Computed values

| crystal | space group | case | method | remark | result | measured |
|---|---|---|---|---|---|---|
| hexagonal Laves phase TiFe2 | - | uniaxially strained by +3.6% along [0001], zero transverse strain | PBE | doubtful | DOS within ~0.4 eV of E_F 1.114 states/eV per atom; electron spin polarization in an energy window around E_F -8.42 %; largest local magnetic moment (spin contribution) 1.810 μB; energy difference ΔE with respect to the unstrained lattice 13.84 meV atom⁻¹; uniaxial stress σ (positive in tension) 9.762 GPa | TiFe2 (P63/mmc): ordered moment 1.4 μB (for Fe, the largest, on the 6h site, at 4 K) |
| Mo3ReS4Se4 | P3m1 | -2.25% biaxial strain in the (0001) plane | r2SCAN+rVV10 | - | DOS within ~0.4 eV of E_F 0.199 states/eV per atom; electron spin polarization in an energy window around E_F 42.78 %; largest local magnetic moment (spin contribution) 0.684 μB | - |
| orthorhombic ordered YNi4Ga0.5Al0.5 | Cmmm | (010)-plane biaxial strain: -0.5% | LDA | - | DOS within ~0.4 eV of E_F 0.654 states/eV per atom | - |
| hexagonal ZrCo6Ge6 | P6/mmm | [0001]–[1-100] shear strain: +2.25% | PW91 | - | DOS within ~0.4 eV of E_F 0.758 states/eV per atom | - |
| orthorhombic WTi3O8 | Cmmm | - | PBEsol | doubtful | DOS within ~0.4 eV of E_F 0.507 states/eV per atom | - |
| monoclinic ordered Hf0.5Zr1.5Cu | P2/m | - | PBEsol | - | DOS within ~0.4 eV of E_F 0.690 states/eV per atom | - |
| monoclinic ordered In0.5Ga0.5Te0.5Se0.5 | P2/m | - | PBEsol | - | DOS within ~0.4 eV of E_F 0.373 states/eV per atom | - |
| trigonal SbTaC2 | P3m1 | - | PBE+D3(BJ) | - | DOS within ~0.4 eV of E_F 0.249 states/eV per atom | - |
| cubic Ti2C | - | (001)-plane biaxial strain: +3% | PBEsol | - | DOS within ~0.4 eV of E_F 0.580 states/eV per atom | - |
| cubic Cr2AgTe4 | Fd-3m | under biaxial strain of +1% in the (001) plane, other dimensions fixed | vdW-DF-cx | - | DOS within ~0.4 eV of E_F 0.330 states/eV per atom; electron spin polarization in an energy window around E_F 36.70 %; largest local magnetic moment (spin contribution) 2.942 μB | - |
| hexagonal Na5LiSe6 | P-62m | external pressure of 1.5 GPa | PBEsol | doubtful: the k-mesh, or the interpolation on it, may be too coarse | DOS within ~0.4 eV of E_F 0.300 states/eV per atom | - |
| TaSi3C4 | P3m1 | - | SCAN | doubtful: the average over energy may be far from the value at the Fermi level itself, and can even change the other way | DOS within ~0.4 eV of E_F 0.132 states/eV per atom | - |
| tetragonal Ni3Ag2Cu7 | P-4m2 | - | PBEsol | doubtful | DOS within ~0.4 eV of E_F 0.580 states/eV per atom | - |
| tetragonal Mo9PtNiCu | P4mm | (001)-plane biaxial strain: +1.6% | PBEsol | - | DOS within ~0.4 eV of E_F 0.787 states/eV per atom; energy difference ΔE with respect to the unstrained lattice 4.259 meV atom⁻¹; mean in-plane stress (negative in compression) 2.603 GPa | - |
| Sn2Si4C5Ge | P3m1 | - | LDA | - | DOS within ~0.4 eV of E_F 0.158 states/eV per atom | - |
| V5B2Si T2 phase | - | under biaxial strain of +2% in the (001) plane, other dimensions fixed | PBEsol | - | DOS within ~0.4 eV of E_F 0.510 states/eV per atom; energy difference ΔE with respect to the unstrained lattice 15.54 meV atom⁻¹; mean in-plane stress (negative in compression) 11.01 GPa | - |